DFT results

PBE+U gives Cr1 Cu1 La4 O8 (No. 123) a magnetic moment of 0.0 μB/atom.

LAK predicts that Al3 Lu2 Zr3 (No. 38) has a density of electronic states g(E) within roughly 0.2 eV on either side of the Fermi level of 0.725 states/eV per atom.

GGA-PBE gives Ge1 Si4 Sn3 (No. 8) a density of electronic states g(E) within roughly 0.2 eV on either side of the Fermi level of 0.120 states/eV per atom.

SevenNet-l3i5 (machine-learned potential) gives Cu1 Pt1 Ti2 (No. 123) a polycrystalline shear modulus in the Voigt-Reuss-Hill approximation of 19.41 GPa, a VRH Young's modulus of 55.89 GPa, an elastic modulus C11 of 155.2 GPa, an elastic modulus C12 of 154.2 GPa, an elastic modulus C13 of 145.6 GPa and an elastic modulus C33 of 186.8 GPa.

In experiments on SiO2 (amorphous), the electron mass is 0.5 m_e (film, tunnelling effective mass, thermally grown thin oxide, Fowler-Nordheim tunnelling). r2SCAN+D4 predicts that α-quartz SiO2 (No. 154) (+3.6% biaxial strain parallel to (0001)) has a CBM effective mass of 0.51 mₑ.

MACE-MPA-0 (machine-learned potential) predicts that Zn3O2S (Imm2) has a volume per atom of 14 A^3/atom.

GGA-PBE gives In3 O6 Sc1 (No. 148) a CBM effective mass of 0.25 mₑ.

r²SCAN predicts that Al5 Mo1 (No. 182) (+2% strain along [0001], no Poisson relaxation) has a density of electronic states g(E) within roughly 0.4 eV on either side of the Fermi level of 0.189 states/eV per atom, an E(ε) − E(0) of 5.450 meV atom⁻¹ and a uniaxial stress (tension positive) of 5.610 GPa.

GGA-PBE gives Al5 Co4 Ni1 (No. 83) a volume per atom of 12 A^3/atom.

In the lab, unstrained SnS2 (P-3m1) shows a highest zone-centre phonon of 339 cm⁻¹ (single crystal, room-temperature far-infrared reflectivity). PET-OMat-S+D3(BJ) (machine-learned potential) gives 2H-SnS2 ([1-100]–[0001] shear strain: +1.8%) (remark: without LO-TO splitting) an ω_max(Γ) of 337 cm⁻¹.

GGA-PBEsol predicts that PbGe5C6 (P3m1) (on the lattice of PbSi5C6) has a hole effective mass m_h* harmonically averaged over directions of 0.549 mₑ.

r²SCAN predicts that As1 Ga3 N1 P1 (No. 156) has a density of electronic states g(E) within roughly 0.2 eV on either side of the Fermi level of 0.065 states/eV per atom.

GGA-PBE gives BaCuZrO4 (I4mm) (at 2 GPa) a volume per atom of 14 A^3/atom.

GGA-PBE gives Ag5 In3 O4 (No. 12) (remark: doubtful: the average over energy may be far from the value at the Fermi level itself, and can even change the other way) a density of electronic states g(E) within roughly 0.4 eV on either side of the Fermi level of 0.197 states/eV per atom.

revPBE gives InAlSb2 (P-4m2) a Debye characteristic temperature from elastic data of 229.2 K.

GGA-PBE predicts that Ti2CTe2 (I4/mmm) has a density of electronic states g(E) within roughly 0.2 eV on either side of the Fermi level of 0.761 states/eV per atom.

Experimentally, SrF2 (Fm-3m) has a highest zone-centre phonon of 383 cm⁻¹ (fluorite, 300 K). r²SCAN gives cubic SrF2 (No. 225) (remark: without LO-TO splitting) an ω_max(Γ) of 290 cm⁻¹.

GGA-PBE predicts that As1 Bi1 In3 P1 (No. 6) has a shortest center-to-vertex distance in the Bi coordination polyhedron of 2.871 angstrom and a longest center-to-vertex distance in the Bi coordination polyhedron of 2.915 angstrom.

MACE-MPA-0 (machine-learned potential) gives Hf1 N2 Nb1 (No. 187) a heat of formation of -1.3 eV/atom.

GGA-PBEsol predicts that Ag1 Sb1 Se1 Te1 (No. 160) has a Fermi velocity averaged over the Fermi surface of 5.885 10⁵ m/s.

rigid-ion Morse (force field) gives rutile GeO2 (No. 136) (+1% biaxial strain in (001), no Poisson relaxation) an E(ε) − E(0) of 3.479 meV atom⁻¹ and a direction-averaged in-plane stress σ_ip (positive for tension) of 5.738 GPa.

Measurements on unstrained AgAl (R-3m) find a volume of 17.18 Å³/atom (diffraction). EAM (force field) gives AgAl (P-6m2) (+2% biaxial strain in the (0001) plane) (remark: doubtful: it relaxed to a cell whose proportions differ from the given one's by over 8%) a volume per atom of 17 A^3/atom.

RPBE gives a 2D slab of Bi4 Se3 Te3 (+1.5% equibiaxial in-plane strain) an ionization potential (IP) of 5.4 eV.

GGA-PBE predicts that Ca1 O3 Ti1 (No. 221) (at the lattice parameters of CaZrO3) (remark: doubtful) has a hole effective mass m_h* harmonically averaged over directions of 1.363 mₑ.

SevenNet-0 (machine-learned potential) predicts that Cs1 F6 Pb2 Tl1 (No. 146) (-0.5% biaxial strain parallel to (0001)) has a volume per atom of 22 A^3/atom.

PBE0@PBE gives C1 O8 Si3 (No. 5) (+1.5% biaxial strain parallel to (001)) a computed direct gap E_g,dir of 8.558 eV.

GGA-PBEsol predicts that C15 ZrMo2 (No. 227) (uniaxially strained by -0.8% along [110]) has a density of electronic states g(E) within roughly 0.2 eV on either side of the Fermi level of 0.543 states/eV per atom, an E(ε) − E(0) of 0.684 meV atom⁻¹ and a uniaxial stress (tension positive) of -1.440 GPa.

PBE+D3(BJ) predicts that Ga1 In3 Se2 Te2 (No. 156) (+1.5% biaxial strain parallel to (0001)) has an E(ε) − E(0) of 2.505 meV atom⁻¹ and a direction-averaged in-plane stress σ_ip (positive for tension) of 0.935 GPa.

vdW-DF-cx predicts that Mg1 O2 Zn1 (No. 166) has a volume per atom of 10 A^3/atom.

rVV10 gives C15 ZrV2 (No. 227) a density of electronic states g(E) within roughly 0.2 eV on either side of the Fermi level of 2.021 states/eV per atom.

PET-MAD-S 1.6+D3(BJ) (machine-learned potential) gives Al2 As3 Ga4 P3 (No. 1) (uniaxially strained by -1% along [010]) an E(ε) − E(0) of 0.758 meV atom⁻¹ and a uniaxial stress (tension positive) of -1.153 GPa.

Experiment gives BaTiO3 (Pm-3m) a Young's modulus of 120 GPa (cubic, ceramic, above Tc), a C11 of 214 GPa (cubic), a C12 of 140 GPa (cubic) and a C44 of 108 GPa (cubic, single crystal, paraelectric phase). Experiment gives BaTiO3 (P4mm) a shear modulus of 37 GPa (298 K). GGA-PBEsol predicts that cubic BaTiO3 (No. 221) has a polycrystalline shear modulus in the Voigt-Reuss-Hill approximation of 116.4 GPa, a VRH Young's modulus of 287.1 GPa, an elastic modulus C11 of 316.5 GPa, an elastic modulus C12 of 111.4 GPa and an elastic modulus C44 of 126.6 GPa.